{"compound": "Ni₅Pt₄", "system": "(100)-cut slab, around 8 Å thick, {110} surface in the parent cubic setting, substitutional Fe on the outermost Ni sites", "method": "optPBE-vdW", "calculated energy band gap [eV]": 0.00}
{"compound": "calcium ruthenium trioxide (0 0 1)", "space_group": "Pnma", "system": "5.3 Å thick film", "expt.": "bulk CaRuO3 (Pnma): band gap 0 eV (a metal, no gap)", "method": "r2SCAN meta-GGA", "calculated energy band gap [eV]": 0.00}
{"compound": "AgCu₂Sc₃Se₆", "space_group": "P-31m", "method": "r2SCAN meta-GGA", "calculated energy band gap [eV]": 0.56}
{"compound": "tetragonal calcium wolframate", "method": "r2SCAN meta-GGA", "calculated energy band gap [eV]": 4.61}
{"compound": "CaNi2O5", "space_group": "Pmmn", "system": "(100) surface, 3.6 Å film", "method": "HSE06 hybrid DFT", "calculated energy band gap [eV]": 2.84}
{"compound": "Pt₃Ru", "space_group": "P4/mmm", "method": "DFT (PBEsol)", "calculated energy band gap [eV]": 0.00}
{"compound": "AlCuCo (1 0 0)", "space_group": "P2₁/m", "system": "11.5 Å thick film", "method": "DFT (PBEsol)", "calculated energy band gap [eV]": 0.00}
{"compound": "barium platinate", "space_group": "P6₃mc", "method": "HSE06 hybrid DFT", "calculated energy band gap [eV]": 3.82}
{"compound": "InZnAu₄Sr (1 0 0)", "space_group": "I-4m2", "system": "7.1 Å thick film", "method": "HISS", "calculated energy band gap [eV]": 0.00}
{"compound": "BiAs₃Se₆ (0 1 0)", "space_group": "P2₁/m", "system": "7.7 Å thick film", "method": "r2SCAN meta-GGA", "calculated energy band gap [eV]": 0.82}
{"compound": "CsFr₃H₄O₄", "space_group": "P1", "method": "HSE12s", "calculated energy band gap [eV]": 4.76}
{"compound": "InTi₃", "space_group": "Cmcm", "method": "SCAN+rVV10", "calculated energy band gap [eV]": 0.00}
{"compound": "MoO2", "space_group": "Fm-3m", "method": "r2SCAN+D3(BJ)-ATM", "calculated energy band gap [eV]": 1.33}
{"compound": "GaHf₄GeC₂", "space_group": "P-6m2", "method": "r2SCAN meta-GGA", "calculated energy band gap [eV]": 0.00}
{"compound": "CoMn₅ (10-10)", "space_group": "P-62m", "system": "14.7 Å thick film", "method": "vdW-DF3-opt2", "calculated energy band gap [eV]": 0.00}
{"compound": "V₅Ti", "space_group": "Cmmm", "method": "HSE03", "calculated energy band gap [eV]": 0.00}